First-principles data

When GeSi5 in P3m1 (+1.5% biaxial strain in the (0001) plane) is calculated with optB88-vdW, the mean atomic volume is 21 Å³ per atom.

We ran MACE-MPA-0 (machine-learned potential) on SnGe2SiO8 in #44 (at 8 GPa) and found that its mean atomic volume is 10 Å³ per atom.

We ran PBEsol on Li2TaNbO6 in #148 and found that its mean atomic volume is 11 Å³ per atom.

We ran PBEsol on BaCl2 in P-62m (-1.5% uniaxial strain along [11-20]) and found that its mean atomic volume is 28 Å³ per atom. Measurements on unstrained BaCl2 (Fm-3m) find a volume of 32.95 Å³/atom (diffraction).

When AuBO2 in #156 is calculated with PBEsol, the mean atomic volume is 10 Å³ per atom.

When MoAg in P4/mmm (-1.2% biaxial strain in the (001) plane) is calculated with LDA, the mean atomic volume is 15 Å³ per atom.

We ran PBE on ZnS in #156 and found that its mean atomic volume is 20 Å³ per atom. In the lab, ZnS (8-layer polytype, P63mc) shows a volume of 19.71 Å³/atom (diffraction).

When GaAlAsSb in P3m1 (at 1 GPa) is calculated with PBEsol+D3(BJ), the mean atomic volume is 25 Å³ per atom.

We ran PBE+D3(BJ) on PdS2 in #61 (-2% uniaxial strain along [001]) and found that its mean atomic volume is 18 Å³ per atom. In experiments on unstrained PdS2 (Pbca), the volume is 18.99 Å³/atom (diffraction).

We ran r2SCAN+rVV10 on MnB2 in P6/mmm (+3% biaxial strain in the (0001) plane) and found that its mean atomic volume is 8 Å³ per atom. Experiment gives unstrained MnB2 (P6/mmm) a volume of 7.93 Å³/atom (diffraction).

We ran PBE on PtCu in #123 (at 3 GPa) and found that its mean atomic volume is 14 Å³ per atom.

When delafossite CuAlO2 in #166 is calculated with revPBE, the mean atomic volume is 11 Å³ per atom. Experimentally, it has a volume of 10.04 Å³/atom (diffraction).

When Ba3HfZr2O9 in #65 is calculated with MACE-MPA-0 (machine-learned potential), the mean atomic volume is 15 Å³ per atom.

We ran rev-vdW-DF2 on MoSeS in #164 and found that its mean atomic volume is 19 Å³ per atom.

We ran r²SCAN on ZrTi2 in #191 (+1% biaxial strain in the (0001) plane) and found that its mean atomic volume is 20 Å³ per atom.

When Nb2CN in #123 (-1% biaxial strain in the (001) plane) is calculated with PET-OMAD-S (machine-learned potential), the mean atomic volume is 11 Å³ per atom.

We ran PBEsol on Si8C5Ge3 in #6 (at 10 GPa) and found that its mean atomic volume is 12 Å³ per atom.

When gray selenium (Se) (+2.4% biaxial strain in the (0001) plane) is calculated with r2SCAN+D3(BJ), the mean atomic volume is 28 Å³ per atom. When unstrained Se (P3121) is measured, the volume is 26.10 Å³/atom (diffraction).

We ran LDA on GaAl2B3N6 in #156 and found that its mean atomic volume is 8 Å³ per atom.

When CsO in #71 is calculated with PET-OMat-S (machine-learned potential), the mean atomic volume is 28 Å³ per atom. In experiments on CsO (Immm), the volume is 26.11 Å³/atom (diffraction).

We ran r²SCAN on Ge3SiO8 in #148 (-2% biaxial strain in the (10-10) plane) and found that its mean atomic volume is 8 Å³ per atom.

We ran PET-MAD-S 1.6 (machine-learned potential) on SbTiNbO6 in #2 (+0.5% biaxial strain in the (001) plane) and found that its mean atomic volume is 12 Å³ per atom.

We ran PBEsol+U on Zr3HfO8 in #215 and found that its mean atomic volume is 11 Å³ per atom.

We ran PET-OMat-S (machine-learned potential) on NiFe in C2/m (+0.8% uniaxial strain along [001]) and found that its mean atomic volume is 11 Å³ per atom. In experiments on unstrained NiFe (P4/mmm), the volume is 11.49 Å³/atom (diffraction).